[PBEsol] orthorhombic ScVSi2(010) (No. 26), 15.1 Å thick layer: electron work function = 3.60 eV
[PW91] tetragonal SrSnP(100) (No. 129), 6.5 Å thick layer: electron work function = 3.03 eV
[PBEsol] rock salt titanium monocarbide(001) (No. 225), 10.7 Å thick layer: electron work function = 4.69 eV; vs experiment: work function = 3.8 eV ((001) face, experiment quoted from Oshima et al.)
[LDA] Ni3Sn4 (C2/m), (110) surface, 11.4 Å film: electron work function = 4.67 eV
[LDA] 1T-titanium(IV) selenide, two-dimensional (2D) nanosheet, thickness of 4 layers: electron work function = 5.62 eV
[PBE] TaNbN2 (Amm2), (100) surface, 13.3 Å film: electron work function = 4.18 eV
[PBE] B2 PdAl(110) (No. 221), 10.8 Å thick layer: electron work function = 4.74 eV
[r2SCAN] monoclinic TiW3(100) (No. 12), 13.4 Å thick layer: electron work function = 4.79 eV